Computed values

Q: What does MACE-MPA-0 (machine-learned potential) give for SnPbSi6 in No. 111 (on the lattice of SnGeSi6)?
A: The elastic constant C44 is 29.54 GPa, the Poisson's ratio (Hill average) is 0.387, the longitudinal speed of sound in a polycrystal is 5.469 km/s, the transverse speed of sound in a polycrystal is 2.350 km/s and the elastic Debye temperature is 279.9 K.

Task: estimate the PET-OMAD-S (machine-learned potential) result for InSc2AlN4 in No. 156.
Answer: elastic constant C44 55.06 GPa

Q: What does PET-OMat-S (machine-learned potential) give for CuScSe2 in No. 122?
A: The elastic constant C44 is 11.79 GPa, the Poisson's ratio (Hill average) is 0.422, the longitudinal speed of sound in a polycrystal is 3.967 km/s, the transverse speed of sound in a polycrystal is 1.454 km/s and the elastic Debye temperature is 168.9 K.

Q: What does DFT (PBEsol) give for B2 RuAl in No. 221?
A: The elastic constant C44 is 136.2 GPa, the Poisson's ratio (Hill average) is 0.279, the longitudinal speed of sound in a polycrystal is 6.788 km/s, the transverse speed of sound in a polycrystal is 3.758 km/s and the elastic Debye temperature is 526.8 K.
In experiments on it, the Poisson's ratio is 0.28 (polycrystal, experimental column of Table 8).

Q: What does MACE-MPA-0 (machine-learned potential) give for Sn2ZrTiO4S2 in No. 107?
A: The elastic constant C44 is 20.69 GPa.

Q: What does PET-MAD-S 1.6 (machine-learned potential) give for WTiC in No. 160?
A: The elastic constant C44 is 26.91 GPa and the Poisson's ratio (Hill average) is 0.359.

Q: What does SevenNet-0 (machine-learned potential) give for Mn2HgSeTe2 in No. 156 (remark: not the ground state)?
A: The elastic constant C44 is 7.57 GPa, the Poisson's ratio (Hill average) is 0.395, the longitudinal speed of sound in a polycrystal is 3.163 km/s, the transverse speed of sound in a polycrystal is 1.320 km/s and the elastic Debye temperature is 141.3 K.

Q: What does PET-OMat-S (machine-learned potential) give for NbWCr2N2 in No. 99?
A: The elastic constant C44 is 105.0 GPa, the Poisson's ratio (Hill average) is 0.304, the longitudinal speed of sound in a polycrystal is 6.868 km/s, the transverse speed of sound in a polycrystal is 3.646 km/s and the elastic Debye temperature is 544.7 K.

Task: estimate the r2SCAN meta-GGA result for V in No. 229.
Answer: elastic constant C44 12.61 GPa, Poisson's ratio (Hill average) 0.437, longitudinal speed of sound in a polycrystal 5.958 km/s, transverse speed of sound in a polycrystal 1.999 km/s and elastic Debye temperature 285.8 K
In the lab, V (Im-3m) shows a C44 of 42.6 GPa (bcc, 298 K), a Poisson's ratio of 0.365 (isotropic), a longitudinal speed of sound of 6.027 km/s (298 K, quasi-isotropic), a transverse speed of sound of 2.79 km/s (by ultrasonic measurement, on a polycrystal) and a Debye temperature of 380 K (calorimetric, low-temperature limit).

Task: estimate the DFT (PBE) result for fcc Au.
Answer: elastic constant C44 27.89 GPa
Measurements on it find a C44 of 42 GPa (cubic, single crystal, 296.5 K).

Task: estimate the MACE-MPA-0 (machine-learned potential) result for NiCuAl in No. 156.
Answer: elastic constant C44 50.81 GPa, Poisson's ratio (Hill average) 0.335, longitudinal speed of sound in a polycrystal 5.424 km/s, transverse speed of sound in a polycrystal 2.699 km/s and elastic Debye temperature 389.2 K

Q: What does GFN1-xTB (tight binding) give for C3GeSi6 in No. 160?
A: The elastic constant C44 is 53.93 GPa.